First-principles data

Within r²SCAN+U, MgFeO2 (space group C2/c, No. 15) is found to have a volume of 9.8 Å³/atom. Within r²SCAN+U, Fe2O(SO4)2(OH)·H2O (space group P1, No. 1) is found to have a formation energy of -1.35 eV/atom. LiVO3 (lithium metavanadate) (space group Pnma, No. 62) was studied in r²SCAN+rVV10, where its net magnetic moment equals 0.00 μB/atom. RbAu4In6 (space group P-6m2, No. 187) was studied in r2SCAN meta-GGA, where its volume equals 23.6 Å³/atom. Measurements on RbAu4In6 (P-6m2) find a volume of 23.05 Å³/atom (293 K, diffraction). Li4FeH6 (space group Im-3m, No. 229) was studied in r2SCAN meta-GGA, where its density equals 1.58 g/cm³, its energy above competing phases equals 11 meV/atom and its cohesive energy equals 2.66 eV/atom. Within r²SCAN+rVV10, SiP2 (silicon diphosphide) (space group R3, No. 146) is found to have a net magnetic moment of 0.00 μB/atom. Fe2RhGe (space group F-43m, No. 216) was studied in r2SCAN meta-GGA, where its lead of parallel spins with both orders on one structure equals 145.9 meV per magnetic atom, its change of the lead of parallel spins for each 1% more volume equals -2.86 meV per magnetic atom, its excess volume of parallel spins over the opposed order equals -0.94 % and its size of the moments with parallel spins over that in the opposed order equals 1.02. Fe3Pt (space group Fm-3m, No. 225) was studied in DFT (PBE), where its density equals 11.49 g/cm³, its energy above competing phases equals 46 meV/atom, its cohesive energy equals 5.14 eV/atom and its states at Fermi level equals 0.68 per eV per atom. Within r2SCAN meta-GGA, V2BeP (space group Pmn2_1, No. 31) is found to have a volume of 11.3 Å³/atom. Within DFT (PBE), LiPdTl2Bi2 (space group F222, No. 22) is found to have a net magnetic moment of 0.00 μB/atom. RbAl2TaTe6 (space group P1, No. 1) was studied in r²SCAN+rVV10, where its net magnetic moment equals 0.00 μB/atom. Within r²SCAN+D4, GeAs (germanium monoarsenide) (space group R3m, No. 160) is found to have a formation energy of 0.04 eV/atom. KCuZrS3 (space group Cmcm, No. 63) was studied in DFT (PBE), where its density equals 3.63 g/cm³, its energy above competing phases equals -95 meV/atom and its cohesive energy equals 4.59 eV/atom. Within r²SCANh, Li2BaGeS4 (space group I-42m, No. 121) is found to have a calculated least direct gap of 3.23 eV, a density of 3.24 g/cm³ and an energy above competing phases of -24 meV/atom. In experiments on it, the band gap is 3.66 eV (tetragonal) and the density is 3.303 g/cm³ (tetragonal, X-ray density). Mn6Ru2Cu (space group I4/mmm, No. 139) (transition: Néel) was studied in PBE linear response, Monte Carlo, where its Néel temperature by linear response equals 656 K. Within r2SCAN meta-GGA, La2CuAlO6 (space group R-3, No. 148) is found to have a volume of 11.3 Å³/atom.